Simulation summary

Within r²SCAN+U, K3CoO4 (I-42m, #121) is found to have a volume of 18 Å³/atom.

MgGa2O4 (Pnma, #62) was studied in r2SCAN, where its volume equals 9 Å³/atom.

Within r2SCAN, SiOS (I4_1/a, #88) is found to have a volume of 19 Å³/atom.

Within r2SCAN, Tl2CdSnTe4 (I-42m) is found to have a volume of 34 Å³/atom. Measurements on Tl2CdSnTe4 (I-42m) find a volume of 32.02 Å³/atom (175 K, diffraction).

Ga4SnSb3 (I-42m, #121) was studied in r2SCAN, where its volume equals 29 Å³/atom.

Within r²SCAN+rVV10, Na2AgSb (Cmcm, #63) is found to have a volume of 26 Å³/atom. Experimentally, it has a volume of 26.50 Å³/atom (diffraction).

Within r2SCAN, Cu2O3 (I-4m2) is found to have a volume of 11 Å³/atom.

CaIr4Sn2Sb10 (P1, #1) was studied in r²SCAN+rVV10, where its volume equals 24 Å³/atom.

Within r2SCAN, LiZn3 (R32) is found to have a volume of 15 Å³/atom.

Within HSE06, Al4Si4C7 (R-3m, #166) is found to have a volume of 11 Å³/atom.

Sr3DyO4 (C2/m) was studied in r²SCAN+rVV10, where its volume equals 16 Å³/atom.

Within r²SCAN+rVV10, (NO2)SbF6 (Cmmm, #65) is found to have a volume of 13 Å³/atom.

Within r2SCAN, ZnGa4ON4 (Cmc2_1, #36) is found to have a volume of 12 Å³/atom.

Within r2SCAN, Ba15SrBi8Al8O48 (F-43m, #216) is found to have a volume of 13 Å³/atom.

Zr2NbB6 (P6/mmm, #191) was studied in r2SCAN, where its volume equals 10 Å³/atom.

Within r2SCAN, Sc2WC3 (Immm, #71) is found to have a volume of 11 Å³/atom.

Cu3O4 (Cmmm) was studied in r²SCAN+U, where its volume equals 12 Å³/atom.

Within r2SCAN, YSc2Al9 (P-3m1, #164) is found to have a volume of 18 Å³/atom.

MgTi6N8 (Fm-3m, #225) was studied in r2SCAN, where its volume equals 10 Å³/atom.

NaNi2O4 (Imma, #74) was studied in r²SCAN+U, where its volume equals 10 Å³/atom.

MnNi2 (I4_1/amd, #141) was studied in r2SCAN, where its volume equals 12 Å³/atom.

Rb2W3Mo3Te3Se3 (P-6, #174) was studied in r2SCAN, where its volume equals 27 Å³/atom.

NaLa6Pb (P4/mmm) was studied in PBEsol, where its volume equals 32 Å³/atom.

BeSn(PO4)2 (C2) was studied in r2SCAN, where its volume equals 11 Å³/atom.

LiRhTiO4 (Imma, #74) was studied in r2SCAN, where its volume equals 11 Å³/atom.

Within r²SCAN0, Rb3Ba2W2O8(AsO4) (P-1) is found to have a volume of 21 Å³/atom.

W5SbO18(NO2) (Cm, #8) was studied in r²SCAN+U, where its volume equals 13 Å³/atom.

CdGa4ON4 (Imm2, #44) (no spin) was studied in r2SCAN, where its volume equals 12 Å³/atom.

Zn2HfTiN4 (Cc, #9) was studied in r2SCAN, where its volume equals 11 Å³/atom.

Within HSE06+D3, SnGeSe3 (R3) is found to have a volume of 25 Å³/atom.

Within r2SCAN, CuVO3 (R-3c, #167) is found to have a volume of 10 Å³/atom.

Within r²SCAN+U, double perovskite Ba2NiWO6 is found to have a volume of 13 Å³/atom. Measurements on Ba2NiWO6 (Fm-3m) find a volume of 13.11 Å³/atom (diffraction).